First-principles data

1. MgSc2O4 (space group Fd-3m, no. 227): r2SCAN meta-GGA atomic volume 11.9 Å³ per atom
2. RbMg(CO3)F (space group P-62m, no. 189): r2SCAN meta-GGA atomic volume 13.2 Å³ per atom [measured: volume = 13.21 Å³/atom (293 K, diffraction)]
3. Ba3ZnPtO6 (space group R-3c, no. 167): r2SCAN meta-GGA atomic volume 15.4 Å³ per atom
4. K2CeCl6 (space group C2/m, no. 12): r2SCAN+rVV10 atomic volume 29.5 Å³ per atom
5. Ga3VO7 (space group R3m, no. 160): r2SCAN meta-GGA atomic volume 11.9 Å³ per atom
6. potassium μ-oxo-bis(pentachlororuthenate(IV)) (space group I4/mmm, no. 139): r2SCAN+rVV10 atomic volume 24.6 Å³ per atom
7. HgZn3O4 (space group Pmn21): r2SCAN meta-GGA atomic volume 13.1 Å³ per atom
8. ZrMoO5 (space group C2/c, no. 15): r2SCAN meta-GGA atomic volume 16.5 Å³ per atom